GeF₂ [P4₂/mnm] / rev-vdW-DF2 / V/N: 15.8 Å³/atom [measured: GeF2 (P212121): volume 16.73 Å³/atom (diffraction)]
Cu₂InAlO₄ [P-3m1] / PBE / modulus of rigidity (Hill average): 46.38 GPa / polycrystalline Young's modulus (Hill): 125.1 GPa / C11: 183.9 GPa / C12: 80.93 GPa / C13: 96.67 GPa
HfTiO4 [Pmmn], at 10 GPa / PBE / unit cell dimension a: 3.442 Å / lattice constant b: 3.475 Å / c: 10.15 Å / mass density: 7.942 g/cm3 / mean NN distance: 1.977 Å / smallest first-neighbour distance of titanium: 1.940 Å [measured: HfTiO4 (Pbcn) at ambient pressure: density 7.21 g/cm³]
MgZnO₂ [I-42d] / PBE+D3(BJ) / modulus of rigidity (Hill average): 41.53 GPa / polycrystalline Young's modulus (Hill): 113.0 GPa / C11: 156.4 GPa / C12: 124.7 GPa / C13: 122.3 GPa
half-Heusler LiZnAs [F-43m] / PBE+D3(BJ) / E_form: -0.52 eV/atom
rutile GeO₂ [P4₂/mnm], at 6 GPa / PBEsol / dilatation ΔV/V: -2.456 %
Pb₂TiHfO₆ [Pmm2] / LDA (remark: doubtful) / harmonic average of the effective mass of holes over crystal directions: 0.482 m₀
zinc blende HfC / PBE0@PBE (remark: doubtful: the step to a band edge, which was taken from another method's bands, may not hold here) / computed energy band gap: 1.69 eV
HfZr3O8 [P1] / SevenNet-l3i5 (machine-learned potential) / E_form: -3.40 eV/atom
Ti2CdN2 [P4mm], at 10 GPa / PBEsol / average DOS within approximately ±0.2 eV of the Fermi level: 0.432 states/eV per atom
Sc₅Al₃N₈ [P3m1] / r2SCAN / effective mass of electrons: 0.63 m₀
Co₂FeSi [Fm-3m] / MACE-MPA-0 (machine-learned potential) / E_form: -0.35 eV/atom [measured: formation enthalpy -154 kJ/mol (powder, 298 K, high-temperature direct synthesis calorimetry)]